Computed values

## Ba3CaP2O (P4/mmm)
DFT-PBE results
mass density: 3.656 g/cc
⟨d_NN⟩: 2.724 Å
a-axis lattice constant: 4.534 Å
lattice parameter c: 11.71 Å
Ca-site bond length averaged over the 2 nearest neighbours: 2.691 Å

## Ba2ZrPbO6 (Fm-3m), (111) biaxial strain, ε = +1.5%
DFT-PBEsol results
E_strained − E_unstrained: 4.969 meV atom⁻¹
average in-plane stress (tensile positive): 3.708 GPa

## MgSiAs2 (R-3m), +3% biaxial strain in the (0001) plane, other dimensions held
DFT-PBEsol results
electronic density of states near the Fermi level (within about 0.2 eV): 0.482 states/eV per atom
⟨v_F⟩: 5.850 10⁵ m/s
E_strained − E_unstrained: 18.91 meV atom⁻¹
average in-plane stress (tensile positive): 5.021 GPa

## Ag (R-3m)
EAM (force field) results
remark: without LO-TO splitting
highest optical phonon frequency at Γ: 150 cm⁻¹

## Fe2Co2PtNi3 (P4mm), uniaxial strain ∥ [001]: -3%
DFT-PBE results
volume per atom: 11.7 Å^3/atom

## V2MnRu (P4/mmm)
DFT-r2SCAN results
electronic density of states near the Fermi level (within about 0.2 eV): 0.724 states/eV per atom
⟨v_F⟩: 3.260 10⁵ m/s

## Pb2SSe (C2/c)
DFT (LDA) results
remark: doubtful: the gap is so narrow that the bands may be inverted
average electron effective mass: 0.11 m0

## orthorhombic perovskite CdSnO3, uniaxial strain ∥ [010]: +1.5%
DFT-PBE results
average electron effective mass: 0.14 m0

## Hf4CN2 (Cmme)
DFT-PBEsol results
mass density: 13.49 g/cc
⟨d_NN⟩: 2.220 Å
a-axis lattice constant: 6.390 Å
lattice parameter b: 9.093 Å
lattice parameter c: 6.388 Å

## Hf3Ti3C4 (P3m1), at 12 GPa
DFT-r2SCAN results
volume per atom: 12.9 Å^3/atom

## TiSiO4 (Cmmm), in the unit cell of GeSiO4
GW (G0W0 from PBE) results
computed min. direct gap: 2.993 eV

## Fe3SSe2 (P-6m2)
DFT (LDA) results
remark: doubtful: it includes the strain energy of another functional's geometry
ΔE_f: -0.15 eV per atom

## Se (P3_121), uniaxial strain ∥ [0001]: +2%
PBE+D3(BJ) results
computed E_g: 0.21 eV
experiment: unstrained Se (P3121): band gap 1.85 eV

## Pb2HfTiO6 (R3m), +0.5% biaxial strain in the (11-20) plane
GLLB-SC results
average electron effective mass: 1.40 m0

## TiGeSi (C2/c), uniaxial strain ∥ [001]: +2%
DFT-PBE results
volume per atom: 15.3 Å^3/atom

## Ag7Mg (P-6m2)
DFT-PBE results
electronic density of states near the Fermi level (within about 0.2 eV): 0.322 states/eV per atom

## Ge2Sn3 (R-3m)
r2SCAN+SOC results
computed E_g: 0.00 eV

## Cd4SSe3 (Pm)
PET-MAD-S 1.6+D3(BJ) (machine-learned potential) results
ΔE_f: -0.77 eV per atom

## TiPdAgAl (F-43m)
DFT-PBE results
remark: doubtful: it includes the strain energy of another functional's geometry
ΔE_f: -0.29 eV per atom

## W3Mo2N5 (Cm), +1% biaxial strain in the (100) plane, other dimensions held
DFT-PBEsol results
electronic density of states near the Fermi level (within about 0.2 eV): 0.515 states/eV per atom
E_strained − E_unstrained: 5.347 meV atom⁻¹
average in-plane stress (tensile positive): 8.274 GPa

## W3Ta3PtAg (Pmmm)
DFT-r2SCAN results
volume per atom: 16.6 Å^3/atom

## TiGeO4 (Cmmm)
B3LYP results
computed min. direct gap: 3.084 eV

## MnPt5Ni6 (P4/mmm)
MS2 results
computed E_g: 0.00 eV

## AgSnAs (P42/mmc)
DFT-PBEsol results
incompressibility: 51 GPa